First-principles data

SnAsSe<sub>3</sub>, In replacing Sn (InSn) in a sheet, substituted fraction x = 1/6 / PBEsol / unit cell dimension a: 6.833 Å / thickness between the outermost atoms: 3.567 Å / avg. dopant–NN distance (6 neighbors): 2.861 Å / areal strain based on area per atom: -0.750 %
Nb3Rh [Pm-3n], neutral Rh-on-Nb antisite, 32-atom cell, Rh-rich / PBE / formation enthalpy: -0.55 eV
Ti, thin (0001)-oriented layer, film thickness ~14 Å / r2SCAN / calculated E<sub>gap</sub>: 0.00 eV
Ga3PSb2 [Imm2], (100) surface, 8.3 Å film / LDA / calculated E<sub>gap</sub>: 0.81 eV
δ-GaSe [P63mc], sheet, 1 layer / HSE06 / calculated direct gap E<sub>g</sub>,dir: 3.056 eV [measured: GaSe (P63mc): band gap 3.5 eV (film, 1 layer, 77 K, scanning tunnelling spectroscopy)]
Mg<sub>2</sub>Cd<sub>2</sub>Se<sub>3</sub>Te(11-20) [P3m1, trigonal], 4.4 Å thin film / RPBE / ionization energy: 5.94 eV
KNaTa2O6 [P4/mmm], W substituting for Ta, 1 in 6 / PBE / calculated max. energy gap near E<sub>F</sub>: 1.723 eV / calculated gap between the highest occupied and lowest unoccupied levels: 0.000 eV
orthorhombic MgSiN2 [Pna21], (100) surface, 13.2 Å film / AM05 / ionization energy: 4.61 eV
NbMoSe4 [P-3m1], neutral H interstitial, 36-atom cell / vdW-DF-cx (remark: doubtful: the cell's symmetry or starting geometry may have kept it from a lower structure) / DOS within ~0.4 eV of E<sub>F</sub>: 0.485 states/eV per atom
TaN, thin (10-10)-oriented layer, roughly 8 Å in thickness, outermost Ta sites occupied by Nb / PBE / average nearest-neighbor distance ⟨d<sub>NN</sub>⟩: 2.092 Å / thickness between the outermost atoms: 5.651 Å / d<sub>NN</sub> between a substituted site and the rest of the film: 2.076 Å
NaBiTe<sub>2</sub> [R3m, rhombohedral] / PBEsol / volume: 39.7 A^3/atom
NiCu(11-20) [P-6m2, hexagonal], 7.4 Å thin film / PBEsol / average nearest-neighbor distance ⟨d<sub>NN</sub>⟩: 2.384 Å / slab thickness between the outermost nuclei: 6.122 Å / minimum atomic pair distance r<sub>min</sub>: 2.327 Å
WVS3Se [#156], Cr dopant on a vanadium site, 1 in 4 / PBE+D3(BJ) / DOS within ~0.4 eV of E<sub>F</sub>: 0.299 states/eV per atom / spin polarization near the Fermi level: -30.04 % / total magnetization of the cell: 2.154 μB / largest on-site spin moment: 0.957 μB
GaSb [I-4m2, tetragonal] / PET-OMat-S (machine-learned potential) / volume: 24.2 A^3/atom
LiAg(10-10) [R-3m, rhombohedral], 5.9 Å thin film / PBE / average nearest-neighbor distance ⟨d<sub>NN</sub>⟩: 2.702 Å / slab thickness between the outermost nuclei: 5.056 Å / minimum atomic pair distance r<sub>min</sub>: 2.623 Å
MgLiSn(1 1 0) [F-43m, cubic], 6.7 Å thin film / PET-MAD-S 1.6 (machine-learned potential) / surface energy σ: 0.56 J m-2
InGa<sub>3</sub>Al<sub>2</sub>N<sub>6</sub> [P3m1, trigonal], Se replacing N (SeN) (site 5 of 6), substituted fraction x = 1/18 / LDA (remark: doubtful: it includes the strain energy of another functional's geometry) / substitution energy: 3.32 eV
MnFe, thin (101)-oriented layer, slab thickness ca. 8 Å, Miller indices {111} in the underlying cubic lattice, Pt substitution at the outermost Mn positions / PBEsol (remark: doubtful) / calculated E<sub>gap</sub>: 0.00 eV
CoWP(0 1 0) [Pnma, orthorhombic], 3.8 Å thin film / PBE / DOS within ~0.2 eV of E<sub>F</sub>: 1.050 states/eV per atom
Ru2CoCuAl2 [Cmmm] / r2SCAN / magnetic moment: 0.33 Bohr magnetons per atom
Ga2SeS [P-3m1], sheet, 2 layers / PBE+D3(BJ) / ionization energy: 5.59 eV
full-Heusler Ni<sub>2</sub>MnSn(1 1 0), 4.2 Å thin film / r2SCAN / DOS within ~0.2 eV of E<sub>F</sub>: 0.608 states/eV per atom / spin polarization near the Fermi level: -2.69 % / largest on-site spin moment: 4.034 μB
Pt2Mo-type VNi2 [Immm], (010) surface, 8.8 Å film / r2SCAN / WF: 4.53 eV
MoW<sub>2</sub>Sn<sub>6</sub> [C222, orthorhombic] / r2SCAN / mean bond length at the W site for 10-fold coordination: 2.963 Å